When Al3Te2Se2 in C2/m is calculated with r2SCAN, the a is 12.75 Å, the b is 3.855 Å, the lattice constant c is 6.821 Å, the mass per unit volume is 4.950 g/cm3, the mean nearest-neighbour distance is 2.610 Å and the conventional-cell β is 98.58 °. We ran PBEsol on Sr2MgS3 in P-3m1 and found that its B0 is 60 GPa. We ran r2SCAN on AlInN2 in P3m1 and found that its V/N is 12.9 Å^3/atom. When IrPO2F6 in Cmmm is calculated with HSE06+D3, the magnetic moment is 0.20 μB/atom. When TaSe5 in Cmcm (at 1.5 GPa) is calculated with HISS, the near-Fermi-level density of states (DOS, window half-width ≈ 0.4 eV) is 0.256 states/eV per atom. We ran r2SCAN+rVV10 on NbRu3 in I4/mmm (-3.6% uniaxial strain along [001]) and found that its near-Fermi-level density of states (DOS, window half-width ≈ 0.2 eV) is 1.039 states/eV per atom, its Fermi velocity averaged over the Fermi surface is 4.558 10⁵ m/s, its E_strain is 15.38 meV atom⁻¹ and its applied uniaxial stress (σ > 0 for tension) is -8.752 GPa. We ran SevenNet-l3i5 (machine-learned potential) on PbCo2F6 in P-31m (remark: without LO-TO splitting) and found that its ω_max(Γ) is 386 1/cm. When C4H6O in C2/c is calculated with vdW-DF-cx, the theoretical smallest direct gap is 3.469 eV. When AlSH in P1 is calculated with G0W0+BSE, the binding energy of the lowest Q = 0 exciton is 0.899 eV, the spectral position of the lowest-energy bright exciton is 3.029 eV and the index of refraction at 589 nm (excitons included) is 2.370. When W3Ir in Pm-3n is calculated with SOGGA, the νH is 0.310, the longitudinal acoustic velocity (polycrystalline average) is 5.224 km/s, the transverse elastic wave velocity in the polycrystal is 2.742 km/s and the Debye temperature ΘD from the average sound velocity is 367.9 K. We ran SevenNet-l3i5 (machine-learned potential) on Ga4Al2N5P in Cm and found that its ΔEf is -0.57 eV per atom. When ZnSn2O3 in P4mm is calculated with rev-vdW-DF2, the ΔEf is -1.33 eV per atom. We ran HSE06 on tetragonal KNbO3 (+5.4% shear strain between [110] and [001]) and found that its mean nearest-neighbour distance is 2.040 Å, its shortest O–neighbor distance in the first coordination shell is 1.825 Å and its maximum first-shell bond length around oxygen is 2.077 Å. When YScZr6Cu4 in Amm2 is calculated with MACE-MPA-0 (machine-learned potential), the V/N is 20.2 Å^3/atom. We ran v2-sregTM on AgNi2VS4 in P-42m (+2% biaxial strain in the (001) plane) and found that its magnetic moment is 0.24 μB/atom. When MnCo3Ga2 in P-3m1 (at 3 GPa) is calculated with r2SCAN, the near-Fermi-level density of states (DOS, window half-width ≈ 0.4 eV) is 0.592 states/eV per atom, the spin polarization around the Fermi energy is 20.64 % and the largest on-site spin moment is 3.218 μB. We ran HSE06 on CuZnHgBS4 in I-4 (on the lattice of CuZnHgBSe4) and found that its theoretical Eg is 1.37 eV. We ran PBEsol on beta′-TaRu (+0.5% biaxial strain in the (100) plane) and found that its near-Fermi-level density of states (DOS, window half-width ≈ 0.2 eV) is 1.004 states/eV per atom, its Fermi velocity averaged over the Fermi surface is 4.914 10⁵ m/s, its E_strain is 0.709 meV atom⁻¹ and its average in-plane normal stress (+ tensile, − compressive) is 1.880 GPa. When YCu2GeP in I4mm is calculated with LDA, the theoretical Eg is 0.00 eV. We ran PET-OMat-S (machine-learned potential) on SiO2 in P6322 (-2.4% uniaxial strain along [0001], other dimensions held) and found that its E_strain is 6.755 meV atom⁻¹ and its applied uniaxial stress (σ > 0 for tension) is -5.600 GPa. We ran r2SCAN on triclinic CuWO4 in P-1 (+1% uniaxial strain along [001]) and found that its a is 4.687 Å, its b is 4.887 Å, its lattice constant c is 5.935 Å, its mass per unit volume is 7.696 g/cm3, its mean nearest-neighbour distance is 1.853 Å and its shortest Cu–neighbor distance in the first coordination shell is 1.912 Å. Measurements on CuWO4 (triclinic cuproscheelite, P-1) find a = 4.709, b = 5.845, c = 4.884 Å (powder x-ray diffraction, on the paper's own axes). Measurements on unstrained CuWO4 (P-1) find a density of 7.5 g/cm³ (298 K). We ran PBEsol on Ti3RuZn2 in P4/mmm (+3% uniaxial strain along [001]) and found that its V/N is 14.8 Å^3/atom. When SiTe2 in Pa-3 (-1.6% uniaxial strain along [111]) is calculated with r2SCAN, the V/N is 26.0 Å^3/atom. When Ca2Ta2Ni11Pd in I4/mmm is calculated with BEEF-vdW (remark: doubtful: it includes the strain energy of another functional's geometry), the ΔEf is -0.14 eV per atom.